First-principles data

Formula & Symmetry & System & Method & Remark & Result & lab value \\
\hline
Ta₃MnGa₂C₂ & P3m1, trigonal & - & HSE06 hybrid DFT & - & N(E) within ~0.4 eV of EF 0.245 states/eV per atom; spin polarization near EF 8.37 %; maximum local spin moment 3.670 Bohr magnetons & - \\
SrPdTe & P6̄m2, hexagonal & neutral Pd_{Te} (site 1 of 2), 36-site supercell & HSE06 hybrid DFT & - & N(E) within ~0.4 eV of EF 0.060 states/eV per atom & - \\
La3Co2Sn7 & P2/m & - & TM & - & N(E) within ~0.4 eV of EF 0.638 states/eV per atom & - \\
titanium monotelluride & Pnma, orthorhombic & Br_{Te}, site fraction 1/16 & HSEsol & - & N(E) within ~0.4 eV of EF 0.421 states/eV per atom & - \\
RhCu₈ & I4/mmm, tetragonal & - & HSE06 hybrid DFT & - & N(E) within ~0.4 eV of EF 0.288 states/eV per atom & - \\
Mn2FeMoO6 & R3 & - & vdW-DF-cx & doubtful & N(E) within ~0.4 eV of EF 0.627 states/eV per atom; spin polarization near EF -41.23 %; maximum local spin moment 3.609 Bohr magnetons & ordered moment 4 μB (for Mn, 10 K, powder neutron diffraction) \\
SrAgO₂ & P4/mmm, tetragonal & neutral Hᵢ, 32-site supercell & MS-B86bl & - & N(E) within ~0.4 eV of EF 0.117 states/eV per atom & - \\
Pt₂AgS₄ & I4₁/amd, tetragonal & Cl_{S}, site fraction 1/16 & rev-vdW-DF2 & - & N(E) within ~0.4 eV of EF 0.322 states/eV per atom & - \\
La3Ti4O12 & Amm2 & neutral Ti-on-La antisite (site 2 of 3), 38-atom cell & HSE06 hybrid DFT & - & N(E) within ~0.4 eV of EF 0.245 states/eV per atom & - \\
Mg₃ZnAl₃Ge₂ & P31m, trigonal & - & EV93 & - & N(E) within ~0.4 eV of EF 0.305 states/eV per atom & - \\
Ba₂Pd₅B₄ & C2/m, monoclinic & S_{B} (9-fold site), site fraction 1/12 & r2SCAN+SOC & - & N(E) within ~0.4 eV of EF 0.276 states/eV per atom & - \\
TiVW₄N₆ & Pm, monoclinic & C_{N} (site 4 of 6), site fraction 1/12 & r2SCAN+rVV10 & - & N(E) within ~0.4 eV of EF 0.382 states/eV per atom & - \\
Ru₅Si₃ & Pbam, orthorhombic & Sb_{Si} (8-fold site), site fraction 1/12 & DFT (PBEsol) & - & N(E) within ~0.4 eV of EF 0.765 states/eV per atom & - \\
NbW₃S₅Te₃ & P3m1, trigonal & - & rev-vdW-DF2 & - & N(E) within ~0.4 eV of EF 0.297 states/eV per atom & - \\
Ba₂CoPtO₆ & I4/mmm, tetragonal & - & r2SCAN meta-GGA & not the ground state; doubtful: the run may have ended in a false, metastable or unconverged electronic or spin state & N(E) within ~0.4 eV of EF 0.445 states/eV per atom; spin polarization near EF -84.04 %; maximum local spin moment 2.917 Bohr magnetons & - \\
LaIr2Ga2 & I4/mmm & Ge substituting for Ga, 1 in 10 & r2SCAN meta-GGA & - & N(E) within ~0.4 eV of EF 0.418 states/eV per atom & - \\
Sr₆PtNi & P3̄1c, trigonal & - & DFT (PBEsol) & - & N(E) within ~0.4 eV of EF 0.636 states/eV per atom & - \\
V₅RhSi₂ & P4̄m2, tetragonal & - & TM & - & N(E) within ~0.4 eV of EF 0.672 states/eV per atom & - \\
Ti₅NbCN₅ & P3m1, trigonal & neutral V_{N} (site 5 of 5), 48-site supercell & HSE06 hybrid DFT & doubtful: the k-mesh, or the interpolation on it, may be too coarse & N(E) within ~0.4 eV of EF 0.310 states/eV per atom & - \\
Ti₅Rh₃ & Im3̄m, cubic & - & HSE06 hybrid DFT & - & N(E) within ~0.4 eV of EF 0.838 states/eV per atom & - \\
Ti₂Ni₂GeSi & Pmc2₁, orthorhombic & - & r2SCAN-L & - & N(E) within ~0.4 eV of EF 0.536 states/eV per atom & - \\
Ti₅V₃C₂N₂ & Cm, monoclinic & O_{C} (next to 3 Ti and 3 V), site fraction 1/4 & HSE06 hybrid DFT & - & N(E) within ~0.4 eV of EF 0.459 states/eV per atom & - \\
TiMnTe₄ & P3̄m1, trigonal & Bi_{Ti}, site fraction 1/4 & PBEsol+SOC & - & N(E) within ~0.4 eV of EF 0.627 states/eV per atom; net μ_spin per cell 11.73 Bohr magnetons; maximum local spin moment 3.231 Bohr magnetons; largest single-atom μ_orb (magnitude) 0.080 Bohr magnetons & - \\
PtNi₂Al₃ & Pmmm, orthorhombic & Ga_{Al} (next to 6 Al, 6 Ni and 2 Pt), site fraction 1/12 & HISS & - & N(E) within ~0.4 eV of EF 0.279 states/eV per atom & - \\
HfZr₂NbN₄ & P4/mmm, tetragonal & - & optB88-vdW & - & N(E) within ~0.4 eV of EF 0.332 states/eV per atom & - \\
sudovikovite (platinum diselenide) & - & Sn_{Pt}, site fraction 1/9 & v2-sregTM & - & N(E) within ~0.4 eV of EF 0.127 states/eV per atom & - \\
CuZr2Sb3 & P-4m2 & - & rSCAN & - & N(E) within ~0.4 eV of EF 0.505 states/eV per atom & - \\
YPt₅Pd₂ & Pbam, orthorhombic & Zn_{Pd}, site fraction 1/8 & HSE06 hybrid DFT & - & N(E) within ~0.4 eV of EF 0.574 states/eV per atom & - \\
In3AlN2P2 & Pmm2 & - & WC & - & N(E) within ~0.4 eV of EF 0.090 states/eV per atom & - \\
tetragonal VIr & - & - & r2SCAN meta-GGA & - & N(E) within ~0.4 eV of EF 1.029 states/eV per atom & - \\
PdAu₂In & P4/mmm, tetragonal & neutral V_{In}, 32-site supercell & r2SCAN+SOC & - & N(E) within ~0.4 eV of EF 0.346 states/eV per atom & - \\
Sc₅ZrRh₄ & P4/mmm, tetragonal & Y_{Sc} (site 1 of 3), site fraction 1/20 & r2SCAN meta-GGA & - & N(E) within ~0.4 eV of EF 0.637 states/eV per atom & - \\